Compound	Symmetry	Method	Result	experiment
Na2InGaSe4	Amm2	LAK	calculated E_g^dir 1.430 eV	-
Cr-Mg compound Cr4Mg	I4/m	PET-OMat-S (machine-learned potential)	incompressibility 149 GPa	-
V-Re-Fe compound VReFe4	F-43m	DFT (r2SCAN)	elastic tensor component C44 108.4 GPa; largest local magnetic moment (spin contribution) 2.655 μ_B; ν_VRH 0.257; aggregate compressional wave velocity V_P 5.565 km/s; shear sound speed (polycrystalline) 3.183 km/s; Debye temperature from elastic constants 454.1 K	-
CaAuGa	Pnma	MACE-MPA-0 (machine-learned potential)	cell volume per atom 21.9 Å3/atom	volume 21.31 Å³/atom (diffraction)